[PBE] B-segregated Σ5(100) twist GB in Ni: ΔE_seg = -1.73 eV per solute, grain-boundary embrittlement energy E_emb = -0.934 eV per solute, segregation energy ΔE_seg for the least favourably bound solute atom = -1.73 eV
[GGA-PBEsol] NiBe2 (space group I4/mmm): magnetic moment per atom = 0.00 μB/atom
[learned potential, on a structure that it relaxed and DFT didn't] yttrium iron cobalt germanide YFeCoGe2 (space group No. 119), (001) surface plane: E_ads(H) (MLIP relaxation and energy) = -0.21 eV, E_ads(N) (MLIP relaxation and energy) = -0.51 eV, difference in adsorption energies Ead(H) − Ead(N) predicted by an ML potential on its own relaxed structures = 0.30 eV
[r²SCAN] Ni4SiP (space group No. 26): magnetic moment per atom = 0.00 μB/atom
[r2SCAN+rVV10] NiS2 (space group Fd-3m): formation energy from the elements = -0.34 eV/atom [measured: NiS2 (cubic, Pa-3): formation enthalpy -131.38 kJ/mol (298.15 K)]
[r²SCAN] La2Ir3Pt intermetallic (space group No. 166), (0001) surface plane, differently terminated: γ_surf = 1.61 J m-2
[r²SCAN] Cs5Mo4O13(OH)3 (space group R3): formation energy from the elements = -1.99 eV/atom
[r²SCAN] thorium ruthenium germanide ThRu2Ge2 (space group No. 139), (103) surface plane: E_vac − EF = 4.08 eV
[HSE] alpha-lead dioxide (space group No. 60): calculated minimum vertical gap between the valence and conduction bands = 0.28 eV
[r²SCAN] actinium osmium silicide AcOsSi (space group No. 129): density = 10.43 g/cm3, signed distance to the hull of all other phases (positive above) = -27 meV/atom, cohesive energy Ec = 6.03 eV/atom, D(EF) = 0.61 per eV per atom
[r²SCAN] LiLu2Pt intermetallic (space group No. 225), (100) surface plane: γ_surf = 1.23 J m-2
[r²SCAN] LaPt2B2C (space group I4/mmm), (112) surface: E_vac − EF = 3.73 eV
[a learned potential, on a structure that the potential relaxed and DFT didn't] strontium iron oxide SrFe2O4 (space group No. 82): mean atomic volume of the structure optimised with a machine-learned potential and not with DFT = 15.51 Å^3/atom, energy of formation ΔEf from a machine-learned interatomic potential at the geometry optimized with that potential rather than DFT = -2.098 eV/atom, MLP-predicted formation energy with respect to competing phases for a structure relaxed by the MLP only, without DFT = 110 meV/atom [measured: SrFe2O4 (P21/c): volume 14.32 Å³/atom (diffraction)]
[r2SCAN] aluminum-doped germanium with a dopant concentration of 10^19.75 cm⁻³, grown at 900 °C under a hydrogen partial pressure of 10^−1.5 bar and subsequently annealed at 725 °C (remark: an upper limit): log10 of the compensating charge density in cm⁻³ = 12
[GGA-PBEsol] TiC/AlN (14 ML)/GaN at −1% strain with In in channel layer 2 (remark: planes in order from the GaN): sheet density = 20.7 10¹²/cm², mean value of the barrier height = 2.20 eV, minimum buckling height of the nitride planes = 0.58 Å, depth of the two-dimensional electron gas = 3.60 Å, subband energy separation = 0.934 eV
[HSE] CuAsSe2 (space group No. 62): calculated minimum vertical gap between the valence and conduction bands = 0.92 eV
[r²SCAN] sodium magnesium chloride Na2MgCl4 (space group No. 55): formation energy from the elements = -2.12 eV/atom
[r2SCAN, from the Fermi surface] Mg3Rh8Tl4Sn3 intermetallic (space group No. 123): directionally averaged Drude plasma energy = 3.67 eV
[HSE] cubic lithium bismuthide (space group No. 225): calculated minimum vertical gap between the valence and conduction bands = 1.63 eV
[r²SCAN] cobalt actinium oxide CoAcO3 (space group No. 221): incompressibility = 171 GPa
[r2SCAN+D4] BOCl (space group No. 14): density = 2.56 g/cm3
[r2SCAN+rVV10] Hg3SiO5 (space group No. 11): V/N = 14.4 Å^3/atom
[DD-RSH-CAM, with the vacuum from r2SCAN+rVV10] mercury uranium chloride Hg3UCl12 (space group No. 162), (0001) surface plane: DD-RSH-CAM ionization potential = 9.43 eV, E_vac − E_CBM (DD-RSH-CAM) = 4.76 eV
[HSE] NaSnF3 (space group Pnma): calculated minimum vertical gap between the valence and conduction bands = 4.98 eV